First-principles data

When Hf₂CO (R3̄m, no. 166) is calculated with DFT-r2SCAN, the bulk modulus B is 221 GPa. When OsSi₄As₃P (P1, no. 1) is calculated with DFT-r2SCAN, the signed distance to the hull of all other phases (positive above) is 28 meV atom⁻¹. When N₂S₅O₄Cl₄ (C2, no. 5) is calculated with r²SCAN+D4, the magnetization M is 0.00 μ_B/atom. When LiSrSb (P6₃/mmc, no. 194) is calculated with LAK, the crystallographic density Dx is 4.12 g/cm3. We ran r²SCAN+D4 on (SCl₂)(POCl₃) (C2/m, no. 12) and found that its mean atomic volume is 26.9 A^3/atom. When HfCuGe (Pnma, no. 62) is calculated with DFT-r2SCAN, the formation energy from the elements is -0.53 eV/atom. We ran DFT-r2SCAN on LiNi2ScO4 (Cmmm) and found that its max. atomic moment is 1.57 μB, its μ0M is 0.00 T and its min(E_non-FM) − EFM is -185 meV per magnetic atom. We ran r²SCAN+U on K₂Al₂V₂O₉ (P3̄m1, no. 164) and found that its crystallographic density Dx is 2.63 g/cm3 and its signed distance to the hull of all other phases (positive above) is 85 meV atom⁻¹. We ran r²SCAN+U on RbMnF₄ (P2₁/c, no. 14) and found that its mean atomic volume is 15.3 A^3/atom. Experimentally, it has a volume of 15.33 Å³/atom (293 K, diffraction). We ran DFT-r2SCAN on RbFe2S3 (Cmcm) and found that its magnetization M is 0.00 μ_B/atom. When Ba3La2Al2O7(O2)2 (I4mm) is calculated with DFT-r2SCAN, the mean atomic volume is 14.2 A^3/atom. We ran HSE06+D3 on Sr₂CdBr₆ (R3̄m, no. 166) and found that its theoretical band gap Eg is 3.80 eV. We ran DFT-PBE on CaSnGeF₆ (Cc, no. 9) and found that its magnetization M is 0.00 μ_B/atom. When NaAuSi (Imma, no. 74) is calculated with r²SCAN+rVV10, the mean atomic volume is 22.0 A^3/atom. When CrV₃O₈ (C2/m, no. 12) is calculated with r²SCAN+U, the max. atomic moment is 2.35 μB, the μ0M is 0.50 T, the absolute spin polarisation at the Fermi level is 100 % and the min(E_non-FM) − EFM is 19 meV per magnetic atom. When Mo₃ReSi₈ (P4/mmm, no. 123) is calculated with DFT-r2SCAN, the crystallographic density Dx is 7.30 g/cm3, the signed distance to the hull of all other phases (positive above) is 29 meV atom⁻¹, the cohesive energy is 5.57 eV/atom and the total density of states (TDOS) at EF is 0.22 per eV per atom. We ran r²SCAN+U on Sr₂Co₂O₅ (Pm, no. 6) and found that its formation energy from the elements is -2.08 eV/atom. We ran r²SCAN+U on NaFe₂O₄ (P2/m, no. 10) and found that its max. atomic moment is 4.00 μB and its μ0M is 1.00 T. We ran DFT-r2SCAN on Na3HTe (Pm-3m) and found that its magnetization M is 0.00 μ_B/atom. We ran DFT-r2SCAN on CaTaO₃ (Pnma, no. 62) and found that its crystallographic density Dx is 7.32 g/cm3, its signed distance to the hull of all other phases (positive above) is 107 meV atom⁻¹, its cohesive energy is 6.80 eV/atom and its total density of states (TDOS) at EF is 0.31 per eV per atom. We ran DFT-HSE06 on ordered Na₀.₅Li₀.₅AlTe₂ (Pc, no. 7) and found that its magnetization M is 0.00 μ_B/atom. We ran r²SCAN+U on Li₄CuFe₃O₈ (R3̄m, no. 166) and found that its mean atomic volume is 9.0 A^3/atom. We ran r²SCAN+rVV10 on KAuI3 (I4/mmm) and found that its magnetization M is 0.00 μ_B/atom. When Cr₂GaN (P6₃/mmc, no. 194) is calculated with r²SCAN+rVV10, the max. atomic moment is 2.17 μB, the μ0M is 0.00 T, the absolute spin polarisation at the Fermi level is 0.0 % and the min(E_non-FM) − EFM is -159 meV per magnetic atom. When Cr2GaN (P63/mmc) is measured, the ordered moment is 1.56 μB (for Cr, 6 K, neutron powder diffraction).